DFT results

- L21 Ni2CuSb: PET-OMat-S (machine-learned potential) Hill shear modulus 25.75 GPa, E_VRH 72.98 GPa, stiffness matrix element C11 149.8 GPa, stiffness matrix element C12 144.8 GPa, stiffness matrix element C44 74.32 GPa, Poisson's ratio (Voigt–Reuss–Hill average) 0.417
- SnGe2SiO8 in #47, +1.5% isotropic strain within the (001) plane: DFT (PBE) lattice constant a 2.988 Å, b-axis lattice constant 6.463 Å, unit-cell parameter c 6.409 Å, ρ 5.636 g/cm3, nearest-neighbor distance averaged over all atoms 1.914 Å, minimum first-shell distance around O 1.866 Å
- HoCoO3 in Pnma: PBE+U cell volume per atom 10 Å³/atom; vs experimental value: volume = 10.27 Å³/atom (diffraction)
- zinc blende HfC, +2.4% strain along the [111] axis, no transverse cell relaxation: DFT (PBEsol) strain energy E_s 6.671 meV/atom, uniaxial normal stress (compression negative) 5.806 GPa
- anti-CdCl2-type Cs2O, -1% isotropic strain within the (0001) plane: DFT (PBEsol) lowest zone-center optical phonon frequency (negative if imaginary) 51.00 1/cm, mean clamped-ion dielectric constant 4.712, polarization-averaged long-wavelength refractive index 2.171
- SiO2 in #63, +1% isotropic strain within the (100) plane: non-SCC DFTB (tight binding) cell volume per atom 18 Å³/atom; vs experimental value: unstrained SiO2 (P3221): volume = 12.55 Å³/atom (diffraction)
- GaAl3O6 in #6: HSE06@PBE calculated band gap 4.8 eV; vs experimental value: GaAl3O6 (alloy, R-3c): band gap = 7.88 eV (film, XPS energy-loss onset)
- Sr2TiMnO6 in #123, at p = 8 GPa: DFT (PBE) (remark: not the ground state) maximum atom-resolved spin moment 2.564 Bohr magnetons
- KBiNb2O6 in #225: r2SCAN meta-GGA ρ 6.731 g/cm3, nearest-neighbor distance averaged over all atoms 2.181 Å, lattice constant a 8.057 Å, mean distance d_avg of the 6 nearest atoms from the Nb site 2.014 Å
- La3Pb in #221: r2SCAN meta-GGA (remark: doubtful) average band velocity magnitude at E_F 3.210 10⁵ m/s
- alpha-Bi2O3 in P21/c, +1.5% biaxial strain in the (010) plane: DFT (PBEsol) effective mass of electrons 0.81 m₀
- Sn3Se2Te in #71, fixed Pb3Se2Te cell: DFT (PBEsol) calculated band gap 0.0 eV
- Mg2SSe in P-4m2: DFT (PBE) bulk modulus B 50 GPa
- BiSbSe3 in #160, +1% biaxial strain parallel to (0001), zero out-of-plane strain: PBE+D3(BJ) strain energy E_s 1.898 meV/atom, mean in-plane stress (negative in compression) 1.093 GPa
- La2TiMnS6 in #225: DFT (PBEsol) density of states within about 0.2 eV of the Fermi energy 0.429 states/eV per atom, maximum atom-resolved spin moment 2.690 Bohr magnetons
- YGaN2 in P3m1: rSCAN (remark: doubtful) direction-averaged hole mass m_h (harmonic mean) 1.624 m₀
- MgCd2ZnO4 in #156: PBE+D3(BJ) calculated minimum vertical band gap 0.232 eV
- AlGa3Sb3As in #8: MACE-MPA-0 (machine-learned potential) bulk modulus B 51 GPa
- cinnabar (HgS) in #154: GW (G0W0@LDA) calculated band gap 1.9 eV; vs experimental value: band gap = 2.1 eV (red HgS)
- YScSi2O7 in #5, under uniaxial strain of +1% in the [100] direction: HSE06 hybrid DFT calculated minimum vertical band gap 6.765 eV
- W15Co in Pm-3m: DFT (PBE) (remark: doubtful: it includes the strain energy of another functional's geometry) ΔH_f 0.1 eV per atom
- Fe4Co3Pt in #123: PET-OMat-S (machine-learned potential) cell volume per atom 12 Å³/atom
- CdZrNi2In in #65, under uniaxial strain of -1% in the [001] direction: MACE-MPA-0 (machine-learned potential) (remark: doubtful: it relaxed to a cell whose proportions differ from the given one's by over 8%) strain energy E_s 0.258 meV/atom, uniaxial normal stress (compression negative) -0.490 GPa
- TaAs2 in #180: r²SCAN+SOC calculated band gap 0.0 eV
- PtAgRhAl in #47: LDA (VWN) density of states within about 0.2 eV of the Fermi energy 0.786 states/eV per atom, average band velocity magnitude at E_F 3.466 10⁵ m/s
- In4Ga2P3As3 in #8, +1.8% shear, axes [001] and [010]: r2SCAN meta-GGA calculated band gap 0.6 eV
- Mg3Al2O6 in #160, +1.6% biaxial strain parallel to (0001), zero out-of-plane strain: PBE+D3 (remark: doubtful) direction-averaged hole mass m_h (harmonic mean) 2.529 m₀
- Ga2AlPAs2 in #8: DFT (PBEsol) cell volume per atom 22 Å³/atom
- Hf4SSe7 in #8, +1.2% isotropic strain within the (100) plane: LAK (remark: doubtful) effective mass of electrons 0.56 m₀
- InGaO3 in #194: DFT (PBEsol) cell volume per atom 12 Å³/atom; vs experimental value: volume = 11.42 Å³/atom (diffraction)
- cubic perovskite SrNbO3 in #221, -1% isotropic strain within the (001) plane: r2SCAN meta-GGA cell volume per atom 13 Å³/atom; vs experimental value: unstrained SrNbO3 (Pnma): volume = 13.07 Å³/atom (diffraction)
- Ca2CuS3 in #174: PET-OMat-S (machine-learned potential) (remark: without LO-TO splitting) highest-frequency Γ mode without LO–TO splitting 329 1/cm